First-principles data

Task: estimate the DFT-PBE result for Ti3Hf2C2N3 in I4/mmm ((001) plane strained biaxially by +2.4%).
Answer: average volume per atom 11 Å³ per atom

Task: estimate the DFT-r2SCAN result for TaSbO5 in I4mm.
Answer: average volume per atom 18 Å³ per atom

Q: What does DFT-r2SCAN give for Hg6Se3TeS2 in P2?
A: The average volume per atom is 27 Å³ per atom.

Task: estimate the DFT-r2SCAN result for Sr2HfTiO6 in Amm2 (-2.4% uniaxial strain along [100]).
Answer: average volume per atom 13 Å³ per atom

Q: What does DFT-r2SCAN give for ordered HgSe0.4Te0.6 in R3m?
A: The average volume per atom is 33 Å³ per atom.

Task: estimate the SevenNet-l3i5 (machine-learned potential) result for HfZrO4 in I41/a (+1% uniaxial strain along [001]).
Answer: average volume per atom 12 Å³ per atom

Q: What does DFT-PBEsol give for ordered Ga0.75Al0.25As in Pmm2?
A: The average volume per atom is 23 Å³ per atom.

Q: What does PBE+U give for MgFe3Si2O8 in C2/m?
A: The average volume per atom is 11 Å³ per atom.

Q: What does PET-OMAD-S (machine-learned potential) give for LaTiO2Se in P4/mmm?
A: The average volume per atom is 16 Å³ per atom.

Task: estimate the DFT-PBEsol result for Fe3Co6InAl2 in Immm.
Answer: average volume per atom 12 Å³ per atom

Q: What does PET-OMat-S (machine-learned potential) give for Ni3In2Sb2 in Cm (-1.5% biaxial strain in the (010) plane)?
A: The average volume per atom is 18 Å³ per atom.

Task: estimate the SevenNet-0 (machine-learned potential) result for Ta3Hf2MnSb2 in Pm.
Answer: average volume per atom 19 Å³ per atom

Task: estimate the DFT-PBE result for Ca5NiCu4 in P2_1/m.
Answer: average volume per atom 24 Å³ per atom

Q: What does DFT-PBE give for GeTiO3 in Amm2?
A: The average volume per atom is 13 Å³ per atom.

Task: estimate the DFT-PBEsol result for YbMn2Sb2 in P-3m1 ((0001) plane strained biaxially by -2%).
Answer: average volume per atom 23 Å³ per atom
In experiments on unstrained YbMn2Sb2 (P-3m1), the volume is 26.35 Å³/atom (diffraction).

Q: What does DFT-PBE give for ordered Sn0.125Ge0.875 in R3 ((0001) plane strained biaxially by +2.4%)?
A: The average volume per atom is 24 Å³ per atom.

Task: estimate the DFT (LDA) result for PdMoTe4 in P-3m1 (at p = 1 GPa).
Answer: average volume per atom 24 Å³ per atom

Q: What does AM05 give for LiNi3Cu3Sn in Amm2?
A: The average volume per atom is 12 Å³ per atom.

Task: estimate the DFT-PBE result for TiMo in Cmmm (-1.6% axial strain in the [010] direction).
Answer: average volume per atom 16 Å³ per atom

Q: What does PET-OMAD-S (machine-learned potential) give for LiH in Fm-3m (-1.6% uniaxial strain along [111])?
A: The average volume per atom is 8 Å³ per atom.
Experiment gives unstrained LiH (Fm-3m) a volume of 8.45 Å³/atom (diffraction).

Task: estimate the DFT-PBEsol result for rhombohedral Ba2BiTaO6.
Answer: average volume per atom 16 Å³ per atom

Q: What does PW91 give for Ag5CuIn2 in Pmm2?
A: The average volume per atom is 19 Å³ per atom.

Q: What does CHGNet 0.3.0+D3(BJ) (machine-learned potential) give for ordered HfS0.5Se1.5 in P-3m1?
A: The average volume per atom is 23 Å³ per atom.

Q: What does DFT-PBE give for Ta4HfNbC2N4 in P3m1?
A: The average volume per atom is 11 Å³ per atom.